Simulation summary

With PET-OMat-S (machine-learned potential), we obtain for InBi2FeO6 (R3) a frequency of the lowest Γ-point optical mode (negative values denote imaginary frequencies) of 82.64 cm^-1.
Calculations on ordered Hf0.25Zr0.5Ti0.25N (#25) with r²SCAN yield a d_max from Ti to its first coordination shell of 2.252 Å.
Calculations on CrRh3 (#221) with GGA-PBEsol yield a frequency of the lowest Γ-point optical mode (negative values denote imaginary frequencies) of 168.6 cm^-1.
With GGA-PBE, we obtain for Sr2RhO4 (#139) (at a pressure of 5 GPa) a density of states within about 0.2 eV of the Fermi energy of 0.501 states/eV per atom, a near-E_F spin polarization of -22.19 % and a largest atomic spin magnetic moment of 0.456 μB.
With GGA-PBEsol, we obtain for Cs2TlMnF6 (#225) a density of states within about 0.2 eV of the Fermi energy of 0.342 states/eV per atom, a near-E_F spin polarization of 100 % and a largest atomic spin magnetic moment of 3.639 μB.
Calculations on InTaS2Se2 (Pm) (+1% biaxial strain in the (100) plane) with PBE+D3(BJ) yield a d_max from Ta to its first coordination shell of 2.691 Å and a lattice strain perpendicular to the (100) planes of -0.271 %.
With r²SCAN, we obtain for C1b MnPtSn (at a pressure of 12 GPa) a frequency of the lowest Γ-point optical mode (negative values denote imaginary frequencies) of 189.2 cm^-1.
Calculations on FeNiB2 (#38) with PET-OMat-S (machine-learned potential) yield a volume of 7.9 A^3/atom.
Calculations on akimotoite (MgSiO3) (#148) with HSE06+D3(BJ)-ATM yield a theoretical E_gap of 8.02 eV. Experiment gives MgSiO3 (enstatite, Pbca) a band gap of 8.8 eV (300 K, normal-incidence specular reflectance).
With GGA-PBEsol, we obtain for Ruddlesden-Popper Sr2ZrO4 (I4/mmm) (-4.5% biaxial strain in the (001) plane, other dimensions held) a theoretical E_gap of 3.54 eV.
Calculations on In2Ga3AlP6 (Cm) with GFN1-xTB (tight binding) yield a frequency of the lowest Γ-point optical mode (negative values denote imaginary frequencies) of 49.56 cm^-1.
With LAK, we obtain for Pb4SeTe3 (P4/mmm) (remark: doubtful: it includes the strain energy of another functional's geometry) a formation energy from the elements of -0.49 eV per atom.
With MS2, we obtain for Ti3Co3Si2Ge (P-6) (+2% biaxial strain in the (0001) plane) a total magnetic moment per atom of 0.38 Bohr magnetons per atom.
With GGA-PBE, we obtain for Ba3ZrTiSnO9 (#38) (remark: doubtful) a conduction-band effective mass of 1.89 m_e.
Calculations on MoAl5 (#182) with WC (remark: doubtful: it includes the strain energy of another functional's geometry) yield a formation energy from the elements of -0.24 eV per atom.
Calculations on YAl2N3 (#8) with HSE06@PBE yield a theoretical lowest direct bandgap of 3.902 eV.
Calculations on ordered RbCaAs0.5Sb0.5 (#99) ((001)-plane biaxial strain: +0.5%) with MACE-MPA-0 (machine-learned potential) yield a volume of 37.6 A^3/atom.
With r²SCAN, we obtain for ordered AlP0.5As0.5 (#8) (at a pressure of 1.5 GPa) a theoretical lowest direct bandgap of 2.051 eV.
Calculations on ordered Ge0.5Si0.5O2 (#14) (+2.25% axial strain along [001] at fixed cross-section) with PBE+D3 yield a conduction-band effective mass of 0.34 m_e.
Calculations on ZrSiS (P4/nmm) with AM05 (remark: without LO-TO splitting) yield a highest Γ-point phonon frequency of 378 cm^-1. Experiment gives it a highest zone-centre phonon of 347 cm⁻¹ (tetragonal PbFCl-type, single crystal, 300 K, Raman spectroscopy).
With GGA-PBEsol, we obtain for ordered AgCl0.5I0.5 (#156) a volume of 29.4 A^3/atom.
Calculations on Pb3ZrTi2O9 (#6) with GGA-PBE (remark: doubtful: it includes the strain energy of another functional's geometry) yield a formation energy from the elements of -2.34 eV per atom.
With GFN1-xTB (tight binding), we obtain for a sheet of NbW3S8 (+2.4% uniaxial strain along a shortest lattice vector) a density of states within about 0.2 eV of the Fermi energy of 0.495 states/eV per atom, an E_strain of 4.524 meV atom⁻¹ and a uniaxial stress as force per unit width (positive for tension) of 2.034 N/m.
With HSE, we obtain for ordered ZnS0.5Se0.5 (#115) a theoretical E_gap of 2.64 eV.